Computed values

Compound  Space group  Case  experiment  Theory  Remark  Result
LuBiO4  P21/c  -  -  DFT-r2SCAN  -  minimum interatomic distance 2.061 Å
Zr2Pt2GaSb  I-42d  (110) surface, 6.6 Å film  -  DFT-r2SCAN  -  average distance from each atom to its closest neighbor 2.629 Å; film thickness measured between the outermost atomic centers 4.848 Å; minimum interatomic distance 2.560 Å
ordered Hf1.5Ti2.5Ru  P1  -  -  PET-MAD-S 1.6 (machine-learned potential)  -  volume per atom 17.6 Å3/atom
ordered GaAs0.375Sb0.625  P1  neutral Ga vacancy (V_Ga) (site 6 of 8), 32-atom simulation cell, with respect to the elemental phases  -  DFT-PBEsol  -  formation energy 2.24 eV
InGeS3  -  Te at the S position (Te_S) in a sheet, doped with 16.7% tellurium  -  DFT (LDA)  doubtful  electron affinity χ 4.86 eV
Zr3NbRu  R3m  -  -  MS-PBEl  -  electronic DOS in a window of about ±0.4 eV centered on the Fermi energy 0.914 states/eV per atom
CrIr2  P-62m  -  -  PET-OMat-S (machine-learned potential)  -  E_form -0.17 eV/atom
CaZnGe(11-20) surface  P6_3/mmc  film 4.2 angstroms in thickness  -  vdW-DF3-opt1  -  workfunction 3.46 eV
beta-Sr2SiO4  P2_1/c  -  a = 5.661, b = 7.081 Å (298 K, synchrotron powder X-ray diffraction, on the paper's own axes)  DFT-r2SCAN  -  lattice parameter a 5.681 Å; lattice parameter b 7.101 Å; c-axis lattice parameter 11.02 Å; conventional unit cell angle β 117.8 deg
fluorite-type CoSi2  Fm-3m  -  -  DFT-HSE06  -  electronic DOS in a window of about ±0.4 eV centered on the Fermi energy 0.270 states/eV per atom
BaCu4P2  C2/m  -  -  DFT (LDA)  -  volume per atom 16.2 Å3/atom
MnCo2Ge  Fm-3m  Mo at the Ge position (Mo_Ge), 1/8 substitution  -  DFT-r2SCAN  -  electronic DOS in a window of about ±0.4 eV centered on the Fermi energy 0.331 states/eV per atom; spin polarisation of the electronic states near the Fermi level 65.74 %; M_tot per cell 42 Bohr magnetons; highest spin magnetic moment among all atomic sites 3.392 Bohr magnetons
orthorhombic Bi2Se3  Pnma  -  Bi2Se3 (tetradymite, R-3m): band gap 0.27 eV (298 K)  DFT-PBEsol  -  calculated VBM–CBM gap 0.88 eV
Rb4CdP2  R-3m  K substituting for Rb (9-fold site), 1 in 16  -  TPSSh  -  calculated largest spacing between adjacent energy levels near the Fermi level 1.385 eV; calculated HOMO-LUMO energy gap ΔEHL 1.385 eV
BiSb2GaSe6  -  Zn at the Ga position (Zn_Ga) in a sheet, 1/4 substitution  -  DFT-HSE06  -  calculated largest spacing between adjacent energy levels near the Fermi level 1.043 eV; calculated HOMO-LUMO energy gap ΔEHL 0.000 eV
Cu3AsTe4  I-42m  neutral C interstitial, 32-atom cell, from the pure elements  -  DFT-HSE06  doubtful: it includes the strain energy of another functional's geometry  formation energy 3.54 eV